- HfTi2Ga2 [#127]: r2SCAN average volume per atom 17.1 Å³ per atom
- BiSb3Se4Te2 [#8]: PET-MAD-S 1.6+D3(BJ) (machine-learned potential) average volume per atom 29.3 Å³ per atom
- Mg8ScPt6 [#148]: PET-OMAD-S (machine-learned potential) average volume per atom 18.5 Å³ per atom
- BaPdSe2 [Cmcm]: AM05 average volume per atom 28.1 Å³ per atom
- CuHgCo2S4 [#10]: PBEsol average volume per atom 16.5 Å³ per atom
- Li2TlICl2 [#121]: mBEEF average volume per atom 27.6 Å³ per atom
- neodymium chromate(V) (NdCrO4) [#141]: PBEsol average volume per atom 13.8 Å³ per atom [lab value: volume = 14.26 Å³/atom (diffraction)]
- Cu2Sb-type manganese aluminum germanide: PET-OMat-S (machine-learned potential) average volume per atom 14.9 Å³ per atom [lab value: volume = 15.15 Å³/atom (diffraction)]
- V2AgS4 [#44]: PBEsol average volume per atom 18.5 Å³ per atom
- indium phosphide (InP): HSE06 average volume per atom 25.7 Å³ per atom [lab value: volume = 25.03 Å³/atom (diffraction)]
- MgZrSb [#129]: r2SCAN average volume per atom 23.3 Å³ per atom
- Y3Ag2Al [#123]: r2SCAN average volume per atom 23.7 Å³ per atom
- Bi4SSeTe4 [Cm]: rVV10 average volume per atom 33.3 Å³ per atom
- Mg3ZnIn4As4Se4 [R3m]: HSE06 average volume per atom 27.2 Å³ per atom
- CuAuInAlTe4 [I-4]: PET-OMat-S (machine-learned potential) average volume per atom 31.0 Å³ per atom
- Y2Cu8AlGa3 [#115]: PBEsol average volume per atom 14.4 Å³ per atom
- Y2SeSTe [#44]: HSE06 average volume per atom 31.1 Å³ per atom
- Ruddlesden-Popper Sr2HfO4: PBEsol average volume per atom 15.0 Å³ per atom
- In2PSb [#122]: HSE06 average volume per atom 30.0 Å³ per atom
- Ba2MgF6 [P-3m1]: r2SCAN average volume per atom 14.3 Å³ per atom
- Ag7PdAl [#44]: EAM (force field) average volume per atom 16.7 Å³ per atom
- Sn3GeS4Se2Te2 [#8]: rev-vdW-DF2 average volume per atom 26.0 Å³ per atom
- BaZn2O3 [Immm]: rigid-ion Morse (force field) (remark: doubtful: it relaxed to a cell whose proportions differ from the given one's by over 8%) average volume per atom 12.9 Å³ per atom
- NaBa2O6At [Fm-3m]: PET-MAD-S 1.6+D3(BJ) (machine-learned potential) average volume per atom 15.1 Å³ per atom